Simulation summary

Calculations on SnInAg (space group I4mm, No. 107) with PBEsol yield a volume of 22.3 Å³ per atom. Calculations on CdKI₃ (space group Pm3̄m, No. 221) with r²SCAN yield a volume of 41.9 Å³ per atom. With rev-vdW-DF2, we obtain for Ge₂InSbTe₅ (space group Cm, No. 8) a volume of 31.5 Å³ per atom. Calculations on WSiGe (space group P3₂12, No. 153) with MACE-MPA-0 (machine-learned potential) yield a volume of 14.2 Å³ per atom. Experiment gives unstrained Te (P3121) a volume of 34.00 Å³/atom (diffraction). Calculations on trigonal tellurium (+1.5% isotropic strain within the (112̄0) plane) with LDA yield a volume of 32.7 Å³ per atom. Calculations on CuAgN (space group P6₃/mmc, No. 194) with PBE yield a volume of 13.3 Å³ per atom. In the lab, unstrained Sn4Au (Aea2) shows a volume of 24.84 Å³/atom (diffraction). Calculations on Sn₄Au (space group Ccce, No. 68) (ε_[001] = +2.4%, uniaxial) with LDA yield a volume of 24.5 Å³ per atom. Calculations on SnTiS₄ (space group P3m1, No. 156) with PBE+D3(BJ) yield a volume of 20.6 Å³ per atom.